{"formula": "orthorhombic ordered W0.5Mo0.5 (1 0 0)", "sg": "Cmmm", "case": "t_film = 7.9 Å", "xc": "PET-MAD-S 1.6 (machine-learned potential)", "surface energy [J/m2]": 3.90}
{"formula": "rhombohedral ordered Ga0.5Al0.5Sb (11-20)", "sg": "R3m", "case": "t_film = 4.4 Å", "xc": "GGA-PBE", "ionization energy [eV]": 4.97}
{"formula": "Rb2KCrF6", "sg": "Fm-3m", "xc": "MACE-MPA-0 (machine-learned potential)", "volume [Å³/atom]": 18.6, "experimental value": "volume 17.14 Å³/atom (diffraction)"}
{"formula": "monoclinic LaYTa2O8", "sg": "C2", "case": "neutral vacancy on the Ta sublattice (VTa) (site 1 of 2), 24-atom host supercell", "xc": "r²SCAN", "theoretical widest gap near the Fermi level [eV]": 3.141, "theoretical gap between filled and empty levels [eV]": 0.936}
{"formula": "orthorhombic HfNb3N4 (1 0 0)", "sg": "Imm2", "case": "t_film = 7.5 Å", "xc": "GGA-PBE", "density of states within about 0.2 eV of the Fermi level [states/eV per atom]": 0.610}
{"formula": "L12 PdAu3 (1 1 1)", "sg": "Pm-3m", "case": "t_film = 9.3 Å", "xc": "PET-MAD-S 1.6 (machine-learned potential)", "surface energy [J/m2]": 1.07}
{"formula": "rhombohedral ordered NiZr0.5Ti0.5O3", "sg": "R3", "case": "substitutional Li on the Ni site (LiNi) (site 1 of 2), 1-in-8 replacement", "xc": "GGA-PBE", "remark": "doubtful", "net spin moment of the cell [μB]": 13}
{"formula": "HfZrN2", "sg": "P-6m2", "case": "(11-20) surface, 7.8 Å film", "xc": "LDA", "mean distance to the nearest neighbour [Å]": 2.142, "distance between the film's outermost nuclei [Å]": 6.229, "shortest distance between two atoms [Å]": 2.055}